| Crystal | Symmetry | System | experiment | Theory | Remark | Result |
|---|---|---|---|---|---|---|
| W-Pt-Pd compound WPt₂Pd₂ | C2/m | - | - | EAM (force field) | - | bulk modulus 221 GPa |
| La-Co compound LaCo | P6₃/mmc | - | - | AM05 | doubtful: the run may have ended in a false, metastable or unconverged electronic or spin state | net magnetic moment 0.00 μB per atom |
| lanthanum silver gold oxide (La₂AgAuO₄) | P1̄ | 1 + 1 superlattice | - | r2SCAN | - | formation energy -2.42 eV per atom |
| TiCo2CuGa2 | Amm2 | - | - | r2SCAN | - | density of states within about 0.4 eV of the Fermi level 0.574 states/eV per atom |
| tetragonal ZrO₂ | - | - | - | PBEsol | doubtful | hole mass (harmonic mean over directions) 1.543 m_e |
| Sb2SSe2 | - | sheet, two layers, turned 180°, Se over S | - | HSE06+D3 | - | electron affinity 4.80 eV |
| Nb3V3Ru2 | C2/m | 2 + 2 superlattice | - | OFR2 | doubtful: it includes the strain energy of another functional's geometry | formation energy -0.21 eV per atom |
| Ti-Co-Pt-Al compound TiCoPtAl | Pmma | - | - | PBEsol | doubtful: the average over energy may be far from the value at the Fermi level itself, and can even change the other way | density of states within about 0.4 eV of the Fermi level 0.747 states/eV per atom |
| Zn4SeTe3 | R3m | - | - | PBEsol | - | formation energy -0.45 eV per atom |
| Fe3Co | Pmmn | - | - | PET-OMat-S (machine-learned potential) | - | elastic Debye temperature 515.5 K |
| TaTi | Pmmm | 1 + 1 superlattice | - | EAM (force field) | - | volume 17.7 Å³ per atom |
| copper nickel indium antimonide (Cu₂Ni₂InSb) | P4̄m2 | 2 + 2 superlattice | - | PBEsol+DMFT | - | largest lasting moment of a d shell in the paramagnet 0.151 μB; largest instantaneous moment of a d shell 0.991 μB; mass enhancement of the quasiparticles 1.458 |
| Ga₂Se₂Te | I4₁md | - | - | PBEsol | - | formation energy -0.48 eV per atom |
| alpha-cristobalite SiO₂ | P4₁2₁2 | - | volume = 14.35 Å³/atom (diffraction) | PBEsol | - | volume 14.9 Å³ per atom |
| Ga₃AsSb₂ | F222 | - | - | HSE06 | - | formation energy 0.04 eV per atom |
| strontium rhodium oxide (SrRhO) | P4₂/mmc | - | - | LAK | doubtful: it includes the strain energy of another functional's geometry | formation energy -1.45 eV per atom |